DFT results

formula, space group, observed, theory, remark, result
BeSiAsP, "I212121, #24", -, DFT-HSE06, -, calculated minimum vertical gap between the valence and conduction bands 1.70 eV; calculated fundamental gap including spin–orbit effects 1.42 eV; calculated density 3.36 g/cm3; ΔE vs. competing phases 9 meV atom⁻¹
Si2Te, Cmcm, -, DFT-HSE06, -, calculated minimum vertical gap between the valence and conduction bands 0.13 eV; calculated fundamental gap including spin–orbit effects 0.12 eV
SrZnO2, Pnma, "SrZnO2 (Pnma): band gap 3.95 eV (nanostructure, optical absorption edge)", DFT-HSE06, -, calculated minimum vertical gap between the valence and conduction bands 3.89 eV
Ag2HgSiSe4, "I-4, #82", -, DFT-HSE06, -, calculated minimum vertical gap between the valence and conduction bands 1.41 eV
langasite-type Ba3Ga3TaSi2O14, -, -, DFT-r2SCAN, -, calculated minimum vertical gap between the valence and conduction bands 4.62 eV
YTa3N6, P21/m, -, HSEsol, -, calculated minimum vertical gap between the valence and conduction bands 1.25 eV; calculated fundamental gap including spin–orbit effects 1.23 eV; calculated density 10.75 g/cm3; ΔE vs. competing phases 58 meV atom⁻¹
BaAu2S2, "I41/amd, #141", "optical gap 2.49 eV (at an unstated temperature), band gap 2.49 eV", r²SCANh, -, calculated minimum vertical gap between the valence and conduction bands 2.50 eV; calculated fundamental gap including spin–orbit effects 2.42 eV; calculated density 7.30 g/cm3; ΔE vs. competing phases -60 meV atom⁻¹
Nd3AgSiS7, P63, -, DFT-HSE06, 4f levels left out, calculated minimum vertical gap between the valence and conduction bands 2.78 eV; calculated fundamental gap including spin–orbit effects 2.58 eV
Cu2SnSe2S, "Cmc21, #36", -, DFT-HSE06, -, calculated minimum vertical gap between the valence and conduction bands 0.62 eV; calculated fundamental gap including spin–orbit effects 0.59 eV; calculated density 5.36 g/cm3; ΔE vs. competing phases 19 meV atom⁻¹
CdGaON, "Pca21, #29", -, DFT-HSE06, -, calculated minimum vertical gap between the valence and conduction bands 1.68 eV
PbHfO3, "I4/m, #87", "PbHfO3 (perovskite, Pbam): band gap 3.4 eV (optical measurement)", DFT-HSE06, -, calculated minimum vertical gap between the valence and conduction bands 3.42 eV
CaZrGeO5, "P-1, #2", -, DFT-HSE06, -, calculated minimum vertical gap between the valence and conduction bands 5.64 eV